Simulation summary

Within r²SCAN, SSb<sub>2</sub>Sc<sub>3</sub> (space group #71) is found to have a theoretical density of 4.973 g/cc, a ⟨d<sub>NN</sub>⟩ of 2.776 angstrom, a unit cell dimension a of 3.960 angstrom, a b of 5.726 angstrom, a c of 12.09 angstrom and an average Sb-site bond length (6 nearest neighbors) of 2.891 angstrom.
Within HSE06, SnSi3 (space group P-6m2) is found to have a mean atomic volume of 23 Å^3/atom.
Cs3SO4H (space group P-43m) was studied in B1WC, where its calculated electronic band gap equals 4.0 eV.
Within SCAN+rVV10, Kr (space group P63/mmc) (at 3 GPa) is found to have a calculated minimum direct energy gap of 8.290 eV. Measurements on Kr (solid, Fm-3m) at ambient pressure find a band gap of 11.7 eV.
ordered Zr<sub>3</sub>Ga<sub>0.5</sub>Al<sub>0.5</sub> (space group #187) was studied in PBEsol, where its mean atomic volume equals 20 Å^3/atom.
Within PBEsol, Ba<sub>2</sub>CuZn (space group #160) (remark: without LO-TO splitting) is found to have a highest optical phonon frequency at Γ of 150 cm-1.
Within HSE06, ZnSnO<sub>3</sub> (zinc tin trioxide) (space group #12) is found to have a calculated minimum direct energy gap of 2.693 eV. In the lab, ZnSnO3 (R-3) shows an optical gap of 3.7 eV (at an unstated temperature, by optical absorption).
PtSi<sub>3</sub>Ti<sub>4</sub> (space group #65) (on the lattice of Ti4Si3Ge) was studied in r2SCAN+SOC, where its electronic density of states near the Fermi level (within about 0.2 eV) equals 0.866 states/eV per atom.
Y2ZnIn (space group P4/mmm) (+1.2% uniaxial strain along [001]) was studied in LAK, where its mean atomic volume equals 26 Å^3/atom.
Within PBEsol, Ni<sub>2</sub>P<sub>2</sub>Sc (space group #139) is found to have a C<sub>33</sub> of 307.5 GPa, a C<sub>44</sub> of 98.04 GPa, a free-carrier plasma energy averaged over all directions of 4.010 eV, an in-plane Drude plasma frequency of 3.850 eV, a Drude plasma energy ħω_p along the c axis of 4.311 eV and an orientation-averaged ρλ product of 16.40 10⁻¹⁶ Ω m².
NbRuIrCo (space group Pmmm) was studied in PBEsol, where its mean atomic volume equals 14 Å^3/atom.
Within HSE06, Heusler FeCo2Ge (space group Fm-3m) (remark: without LO-TO splitting) is found to have a highest optical phonon frequency at Γ of 253 cm-1.